DFT results

Li5InP (space group P4/mmm), lattice fixed to that of Pd5InP by DFT (PBE) → calculated band-gap energy 0.00 eV
tetragonal strontium stannate (space group I4/mcm) by B3LYP → calculated band-gap energy 3.72 eV; vs experiment: SrSnO3 (Pnma): band gap 4.1 eV